DFT results

| crystal | symmetry | case | functional | remark | volume [Å³/atom] | observed |
|---|---|---|---|---|---|---|
| CdNiLa2O6 | R3, rhombohedral | R3 order with 71% unlike pairs | PBEsol | - | 13 | - |
| CoNiFe6 | Cmmm | - | PBEsol | - | 11 | - |
| ordered CdS0.25Se0.5Te0.25 | P-4m2, tetragonal | - | r2SCAN | - | 29 | - |
| ordered GeSe0.5Te0.5 | Cm, monoclinic | +3% biaxial strain in the (001) plane | HSE06 | - | 26 | - |
| NiZr2HfSi4 | Pm, monoclinic | -2.25% biaxial strain in the (010) plane | PBEsol | - | 16 | - |
| TlLi3 | Fm-3m, cubic | - | HSE06 | - | 18 | volume = 18.55 Å³/atom (diffraction) |
| Mn2TaSc2 | Cmmm, orthorhombic | - | MACE-MPA-0 (machine-learned potential) | - | 17 | - |
| NiCo2FeMn | Fmm2, orthorhombic | -2.4% biaxial strain in the (001) plane | SevenNet-0 (machine-learned potential) | doubtful: it relaxed to a cell whose proportions differ from the given one's by over 8% | 10 | - |
| HfTi3MoC5 | R3m | - | vdW-DF-C09 | - | 10 | - |
| cinnabar-type HgSe | - | - | r2SCAN+D3(BJ) | - | 26 | HgSe (F-43m): volume = 28.15 Å³/atom (diffraction) |
| wurtzite-stannite CdCu2GeS4 | Pmn21, orthorhombic | +1% biaxial strain in the (010) plane | PBEsol | - | 20 | unstrained CdCu2GeS4 (Pmn21): volume = 19.85 Å³/atom (diffraction) |
| Cu2ZnBaP2 | P-3m1, trigonal | - | r2SCAN | - | 18 | - |
| PdMnLa4N4 | Cmmm, orthorhombic | - | r2SCAN | - | 18 | - |
| Au2Ga2Se3S | Fmm2 | - | PBEsol | - | 31 | - |
| Ga4HgP4Te | R3m, rhombohedral | - | MACE-MPA-0 (machine-learned potential) | - | 23 | - |
| ordered Cd0.5Zn0.5O | P3m1, trigonal | -0.5% uniaxial strain along [1-100] | PBEsol+D3 | - | 14 | - |